Calculated properties

At the DFT-PBEsol level, GaP (#166) (under an applied pressure of 4 GPa) shows a calculated band gap of 0.62 eV. Experiment gives GaP (phase not stated) at ambient pressure a band gap of 2.26 eV (near room temperature).
According to WC, SnMgO₂ (#166) (constrained to the MgZnO₂ lattice) has a density of states within about 0.2 eV of the Fermi level of 0.127 states/eV per atom.
At the DFT (r2SCAN) level, Fe₃OsB₄ (#6) (+2% isotropic strain within the (001) plane) shows a density of states within about 0.2 eV of the Fermi level of 0.532 states/eV per atom, a spin polarisation near the Fermi level of -51.97 % and a largest spin moment on one atom of 2.341 μB.
At the DFT-PBE level, rock-salt MgTe shows a bulk modulus of 46 GPa.
According to DFT-PBEsol, Zn₂CdCaO₄ (#38) (+3% isotropic strain within the (010) plane) has a longest distance from Zn to its first shell of neighbours of 2.039 Å and a strain normal to the (010) plane of -3.844 %.
At the DFT (r2SCAN) level, CuNiF4 (Cmmm) (remark: doubtful: it includes the strain energy of another functional's geometry) shows a formation energy of -2.00 eV/atom.
According to r²SCAN+rVV10, SnSiO4 (I41md) (on the lattice of SiGeO4) has a calculated smallest direct gap of 5.167 eV.
At the DFT-PBE level, NiCo₂Pd (#25) shows a volume of 12.2 Å³/atom.
According to DFT-PBEsol, InAlGa₂As₂Bi₂ (#6) has a mean distance from the Bi site to its 4 nearest neighbours of 2.762 Å.
At the DFT-PBE level, SrSnO3 (P4/mbm) (+1.6% biaxial strain in the (001) plane) shows an energy relative to the unstrained cell of 4.972 meV/atom and a mean in-plane stress, positive in tension of 3.716 GPa.
According to DFT (LDA), TiCoAgAl (P4mm) (remark: doubtful: it includes the strain energy of another functional's geometry) has a formation energy of -0.32 eV/atom.
At the GW (G0W0 from PBE) level, MgZnHfSiO6 (R3) shows a calculated smallest direct gap of 5.908 eV.
According to DFT-PBE, β-Ga₂Se₃ has a calculated smallest direct gap of 1.017 eV. Measurements on Ga2Se3 (Cc) find a band gap of 2.28 eV (optical absorption edge).
According to DFT (LDA), Al2SbAs (P-4m2) has a volume of 25.6 Å³/atom.
At the DFT (LDA) level, ZnNa₂S₂ (#14) shows a calculated band gap of 2.40 eV.
At the DFT (r2SCAN) level, Ta₂SrLi₂O₇ (#139) shows a volume of 11.8 Å³/atom. When it is measured, the volume is 11.83 Å³/atom (diffraction).
At the MACE-MPA-0 (machine-learned potential) level, Zn₂MgS₃ (#9) shows a volume of 21.2 Å³/atom.
At the DFT-PBEsol level, Zn2SSe (R3m) (-1.2% uniaxial strain along [0001]) shows a calculated band gap of 1.47 eV.
According to DFT-PBE, Zn₂MgNi (#123) (constrained to the NiHgZn₂ lattice) has a density of states within about 0.2 eV of the Fermi level of 0.471 states/eV per atom.
According to DFT-PBEsol, SnZrSi₂O₈ (#71) (-1.5% isotropic strain within the (001) plane) has an electron effective mass of 0.39 m_e.
At the DFT-PBEsol level, Ti₂CaBaO₆ (#6) shows a lattice constant a of 3.891 Å, a lattice constant b of 5.564 Å, a lattice constant c of 5.613 Å, a density of 5.044 g/cm³, a mean distance to the nearest neighbour of 2.026 Å and a β of the conventional cell of 90.08 °.
According to DFT-PBEsol, orthorhombic GeS has a calculated band gap of 1.04 eV. In experiments on GeS (Pnma), the band gap is 1.65 eV (orthorhombic, direct).
At the DFT-PBEsol level, RbAu3PI (P3m1) (+3% shear strain between [11-20] and [0001]) (remark: doubtful) shows a shortest distance from I to its first shell of neighbours of 2.790 Å and a longest distance from I to its first shell of neighbours of 2.836 Å.
At the HSE06@PBE level, Zn₆SeS₂Te₃ (#157) (-0.8% isotropic strain within the (0001) plane) shows a calculated smallest direct gap of 1.181 eV.